[PET-OMat-S (machine-learned potential)] Zr2Ag3 [No. 129]: average volume per atom = 19.7 Å³ per atom
[PBEsol] Ba3ZnInGe2 [No. 15]: average volume per atom = 31.5 Å³ per atom
[r2SCAN] Cd2SnPbP3Sb [No. 1]: average volume per atom = 28.4 Å³ per atom
[r2SCAN] CsHgBrICl [No. 11]: average volume per atom = 42.9 Å³ per atom
[LDA] AuCu6In2 [C2/m]: average volume per atom = 13.6 Å³ per atom
[r2SCAN] Ni3Al2ZnGa [No. 12]: average volume per atom = 13.1 Å³ per atom
[r2SCAN] Pd2Au3Sn2 [C2/m]: average volume per atom = 18.3 Å³ per atom
[HSE06] InAl2As3 [No. 31]: average volume per atom = 24.6 Å³ per atom
[PBEsol] Fe5Co3Pt2 [No. 123]: average volume per atom = 12.0 Å³ per atom
[LDA] Hf2FePdSb2 [No. 122]: average volume per atom = 19.0 Å³ per atom
[PBEsol] Cd4HgSe5 [No. 119]: average volume per atom = 28.3 Å³ per atom
[r2SCAN] Zr2TiPd5 [No. 139]: average volume per atom = 16.8 Å³ per atom
[vdW-DF3-opt1] Bi2VSbO8 [No. 82]: average volume per atom = 13.2 Å³ per atom
[r2SCAN+D3(BJ)-ATM] CsRbIn2O2 [Cm]: average volume per atom = 26.2 Å³ per atom
[Stillinger-Weber (force field)] Cd2HgSSe2 [No. 156]: average volume per atom = 26.8 Å³ per atom
[PET-OMat-S (machine-learned potential)] BaSrIrGa [No. 8]: average volume per atom = 34.6 Å³ per atom
[PET-OMat-S (machine-learned potential)] K3Na3Bi2 [No. 156]: average volume per atom = 38.9 Å³ per atom
[HSE06] AgCu2Al4 [Fmm2]: average volume per atom = 15.0 Å³ per atom
[r2SCAN] Zr8ZnCd3O2 [No. 1]: average volume per atom = 19.0 Å³ per atom
[PET-OMAD-S (machine-learned potential)] Sc4CNS2 [No. 10]: average volume per atom = 14.3 Å³ per atom
[HSE06] Sr4LiAg3Te4F4 [No. 121]: average volume per atom = 22.7 Å³ per atom
[PBEsol] Ni2PdSn4 [No. 12]: average volume per atom = 18.8 Å³ per atom
[PBEsol] Mg2Si [Fm-3m]: average volume per atom = 21.1 Å³ per atom [experiment: volume = 21.22 Å³/atom (diffraction)]
[r2SCAN] Pb2Sn4S3Se3 [No. 10]: average volume per atom = 26.6 Å³ per atom
[MACE-MPA-0+D3(BJ) (machine-learned potential)] AgAuB2O4 [No. 5]: average volume per atom = 12.9 Å³ per atom
[MACE-MPA-0 (machine-learned potential)] In4Al2AsSb5 [No. 5]: average volume per atom = 32.6 Å³ per atom
[PBEsol] NbNiPt [No. 59]: average volume per atom = 14.2 Å³ per atom
[r2SCAN+rVV10] La3FeGa3Ge2 [P-62m]: average volume per atom = 21.7 Å³ per atom
[PBEsol] CdRh4Zn2Ge [No. 123]: average volume per atom = 13.9 Å³ per atom
[PET-MAD-S 1.6 (machine-learned potential)] SrHfP2 [No. 160]: average volume per atom = 22.9 Å³ per atom
[PET-OMAD-S (machine-learned potential)] Li3Ag3Au5 [Cm]: average volume per atom = 15.9 Å³ per atom
[MACE-MPA-0 (machine-learned potential)] Ag2Mn2TiSe6 [No. 162]: average volume per atom = 21.4 Å³ per atom